DFT results

Crystal, Space group, Case, observed, Functional, Remark, Result
Al₂Ir₃V, P4/mmm, -, -, DFT-PBEsol, -, calculated band gap 0.00 eV
Al₂BP₂As, P3m1, -1.5% (101̄0) biaxial strain, -, WC, -, elastic strain energy 5.468 meV/atom; direction-averaged in-plane stress σ_ip (positive for tension) -3.251 GPa
AuAg₃Cs₆I₂, I4mm, -, -, SCAN, doubtful: it includes the strain energy of another functional's geometry, mixing energy relative to Cs₃Au₂I and Cs₃Ag₂I in the P4/mmm structure 1.470 meV/atom
Pt₂Mo, Immm, +1.6% (100) biaxial strain, unstrained Pt2Mo (Immm): volume = 14.77 Å³/atom (diffraction), DFT-PBEsol, -, V/N 15.2 Å³ per atom
Al₅InAs₆, C222, -, -, rMGGAC, "doubtful: the run may have ended in a false, metastable or unconverged electronic or spin state", calculated band gap 2.20 eV
CoSi, Pnma, -2.4% biaxial strain in the (001) plane, -, DFT-r2SCAN, -, V/N 11.0 Å³ per atom
NO₂, Im3̄, at a pressure of 2 GPa, NO2 (Im-3) at ambient pressure: highest zone-centre phonon = 1724 cm⁻¹ (Raman), rVV10, without LO-TO splitting, ω_max(Γ) 1696 cm^-1
ordered Sc₀.₇₅Ga₀.₂₅N, I4/mmm, at a pressure of 7.5 GPa, -, DFT-HSE06, -, calculated smallest valence-to-conduction band gap at the same k-point 1.580 eV
SnGa₂ZnN₄, I4̄, -, -, HISS, -, average electron effective mass 0.20 m_e
Rb₃KCl₄F₄, Amm2, shear strain of +5.4% between the [001] and [100] directions, -, DFT-PBEsol, without LO-TO splitting, ω_max(Γ) 427 cm^-1
SnAlLa, P6̄m2, -, -, MS1, -, V/N 26.3 Å³ per atom
Al₆GaSb₃As₄, C2/m, -, -, rSCAN, -, DOS near E_F (about ±0.4 eV) 0.333 states/eV per atom